Simulation summary

monoclinic ordered SnZnSe$_{1.5}$Te$_{0.5}$ (C2)
functional: GGA-PBEsol
shear modulus (VRH average): 17.60 GPa
Young's modulus (Voigt–Reuss–Hill average): 44.77 GPa
ν$_{VRH}$: 0.272
aggregate compressional wave velocity V$_{P}$: 3.084 km s⁻¹
transverse wave speed c$_{T}$ in a polycrystalline solid: 1.726 km s⁻¹
Debye temperature Θ$_{D}$ from the average sound velocity: 193.7 K

Ta2PtAl3 (P63/mmc)
functional: mBEEF
electronic density of states near the Fermi level (within about 0.4 eV): 0.357 states/eV per atom

Cu3PTe4 (P-43m)
functional: vdW-DF3-opt1
formation enthalpy: 0.07 eV/atom

orthorhombic Lu$_{3}$ScTe$_{3}$O$_{4}$ (Amm2)
functional: SevenNet-l3i5 (machine-learned potential)
volume: 19.2 Å^3/atom

SrHfO3 (Cmcm)
functional: DD-r²SCANH
calculated minimum direct band gap: 6.711 eV
experiment: SrHfO3 (Pnma): band gap = 6.1 eV (film, spectroscopic ellipsometry)

Sc2GaN3 (I4/mmm), at 6 GPa
functional: HSE
calculated VBM–CBM gap: 1.45 eV

FeB-type TiSi (Pnma), +1% (001) biaxial strain
functional: r²SCAN
bulk resistivity at room temperature: 22.1 micro-ohm cm
experiment: unstrained TiSi (Pnma): resistivity = 63 μΩ cm (298 K)

orthorhombic In$_{2}$O$_{3}$ (Pbcn)
functional: PET-OMAD-S (machine-learned potential)
volume: 12.4 Å^3/atom
experiment: In2O3 (R-3c): volume = 12.61 Å³/atom (diffraction)

tetragonal CdPdAu$_{6}$ (I4/mmm), under an applied pressure of 6 GPa
functional: r²SCAN
electronic density of states near the Fermi level (within about 0.2 eV): 0.280 states/eV per atom

tetragonal RuPdGe$_{2}$ (P4/mmm)
functional: DFT-LDA
volume: 14.1 Å^3/atom

cubic CrO$_{2}$ (Pa$\bar{3}$)
functional: GGA-PBEsol
electronic density of states near the Fermi level (within about 0.4 eV): 0.277 states/eV per atom
spin polarization ratio near the Fermi energy: 98.76 %
maximum site-projected spin moment: 1.931 Bohr magnetons

orthorhombic ordered Hf$_{0.5}$Ti$_{0.5}$Se$_{2}$ (Pmn2$_{1}$)
functional: GGA-PBEsol
shear modulus (VRH average): 30.52 GPa
Young's modulus (Voigt–Reuss–Hill average): 72.48 GPa
maximum zone-centre phonon frequency ω$_{max}$ of the modelled cell: 257.6 cm⁻¹
ν$_{VRH}$: 0.188
aggregate compressional wave velocity V$_{P}$: 3.535 km s⁻¹
transverse wave speed c$_{T}$ in a polycrystalline solid: 2.192 km s⁻¹

Re4S3Se5 (P3m1)
functional: r²SCAN+D3(BJ)
remark: doubtful: a missing or small moment may come from starting with too little spin, or none; without LO-TO splitting
highest optical phonon frequency at Γ: 369 cm⁻¹

BeAg2TiSe4 (I-4, No. 82)
functional: HSE
remark: without LO-TO splitting
highest optical phonon frequency at Γ: 446 cm⁻¹

trigonal Pt$_{7}$Ni$_{2}$ (P$\bar{3}$1m)
functional: PBEsol+SOC
electronic density of states near the Fermi level (within about 0.2 eV): 1.657 states/eV per atom
maximum site-projected spin moment: 0.765 Bohr magnetons
max. abs. orbital moment on a single atom: 0.076 Bohr magnetons

cubic Sr$_{2}$AlNbO$_{6}$ (Fm$\bar{3}$m)
functional: GGA-PBEsol
calculated VBM–CBM gap: 3.06 eV

triclinic BaCa$_{8}$AsP$_{5}$ (P1)
functional: r²SCAN
aggregate compressional wave velocity V$_{P}$: 5.195 km s⁻¹
transverse wave speed c$_{T}$ in a polycrystalline solid: 2.891 km s⁻¹
Debye temperature Θ$_{D}$ from the average sound velocity: 314.1 K

trigonal SnMo$_{4}$S$_{3}$Se$_{7}$ (P3m1)
functional: HSE
calculated VBM–CBM gap: 0.00 eV

triclinic NaAlP$_{2}$Se$_{4}$S$_{2}$ (P1)
functional: rVV10
effective mass of electrons: 0.31 mₑ

tetragonal Ta$_{3}$Mo$_{2}$ (I4/mmm)
functional: r²SCAN
volume: 16.9 Å^3/atom

HfScAu8Zn2 (P-1)
functional: optPBE-vdW
formation enthalpy: -0.44 eV/atom

rhombohedral ordered Sc$_{0.25}$In$_{0.25}$Ga$_{0.5}$N (R$\bar{3}$m), +1.2% (0001) biaxial strain
functional: PBEsol on HSE06 bands + spin-orbit coupling
one-third of the trace of the electron mobility tensor at 300 K: 432.5 cm²/Vs
mean electron mobility in the plane of strain at 300 K: 428.2 cm²/Vs
out-of-plane electron mobility at 300 K under in-plane strain: 441.0 cm²/Vs
directionally averaged hole mobility at 300 K: 63.39 cm²/Vs
average hole drift mobility in the plane of strain at 300 K: 51.86 cm²/Vs
μ$_{h}$ (300 K, perpendicular to the strained plane): 86.44 cm²/Vs

InAlN2 (P3m1)
functional: HSE
calculated minimum direct band gap: 2.090 eV
experiment: Al0.5In0.5N (alloy, wurtzite, P63mc): optical gap = 2.56 eV (film, sputtered on sapphire, degenerate n-type 10^20-10^21 cm-3, Burstein-Moss shifted)

monoclinic WNbS$_{2}$TeSe (Pm)
functional: r²SCAN+rVV10
average distance from Se to its 3 nearest neighbors: 2.570 Å
average distance from Te to its 3 nearest neighbors: 2.758 Å

orthorhombic Pb$_{3}$SnS$_{2}$Se$_{2}$ (Cmmm)
functional: optPBE-vdW
shear modulus (VRH average): 28.31 GPa
Young's modulus (Voigt–Reuss–Hill average): 71.26 GPa
ν$_{VRH}$: 0.258
aggregate compressional wave velocity V$_{P}$: 3.521 km s⁻¹
transverse wave speed c$_{T}$ in a polycrystalline solid: 2.010 km s⁻¹
Debye temperature Θ$_{D}$ from the average sound velocity: 217.7 K

monoclinic ordered Sr$_{0.5}$Ca$_{0.5}$BiF$_{5}$ (C2)
functional: SOGGA
direction-averaged hole mass m$_{h}$ (harmonic mean): 2.216 mₑ

rhombohedral AuScS$_{2}$ (R$\bar{3}$m)
functional: MACE-MPA-0 (machine-learned potential)
bulk modulus: 72 GPa

monoclinic TiAg$_{2}$Al$_{3}$ (Pm)
functional: HSE
formation enthalpy: -0.15 eV/atom

tetragonal TaSn$_{2}$ (I4/mcm)
functional: r²SCAN
calculated VBM–CBM gap: 0.00 eV

rhombohedral ordered Mg$_{0.25}$Cd$_{0.75}$S$_{0.5}$Se$_{0.5}$ (R3m)
functional: GGA-PBEsol
calculated minimum direct band gap: 0.879 eV

trigonal Ba$_{3}$HfZrTiO$_{9}$ (P3m1)
functional: DFT-LDA
remark: doubtful: it includes the strain energy of another functional's geometry
energy of mixing ΔE$_{mix}$ (reference states: Ba$_{3}$HfZr$_{2}$O$_{9}$ and Ba$_{3}$HfTi$_{2}$O$_{9}$, both in space group P$\bar{3}$m1): 0.190 meV/atom

cubic GeTe (Fm-3m)
functional: OFR2
remark: doubtful: the gap is so narrow that the bands may be crossed or inverted
calculated minimum direct band gap: 0.102 eV